CdSc2S4 (Fd-3m): calculated and measured properties

Lattice constant a. Calculations give 10.72 Å with r²SCAN+D3, 10.94 Å with RPBE, 10.78 Å with optB88-vdW, 10.74 Å with r²SCAN+D4, 10.69 Å with PBE+D3, 10.78 Å with r2SCAN, 10.72 Å with vdW-DF3-opt2, 10.77 Å with PBE0, 10.75 Å with SCAN, 10.82 Å with PBE, 10.64 Å with HSE06+D3, 10.56 Å with LDA, 10.77 Å with HSE06 and 10.67 Å with PBEsol. Experiment gives 10.733 Å (spinel) and 10.726 Å (experimental value from ICSD).

Band gap. Calculations give 2.18 eV with GLLB-SC, on the r²SCAN structure, 0.66 eV with LDA, 2.65 eV with PBE0, 2.55 eV with QSGW with the vertex, on the r²SCAN structure, 0.99 eV with BLYP, 1.34 eV with r²SCAN+D4, 0.79 eV with PBEsol, 2.21 eV with mTASK, on the r²SCAN structure, 2.45 eV with GW (G0W0@r²SCAN), 2.09 eV with r²SCAN with its own U and V, on the r²SCAN structure, 0.88 eV with rev-vdW-DF2, 2.93 eV with r²SCAN0, on the r²SCAN structure, 0.86 eV with vdW-DF3-opt2 and 1.97 eV with HSE06. Experiment gives 2.3 eV (spinel).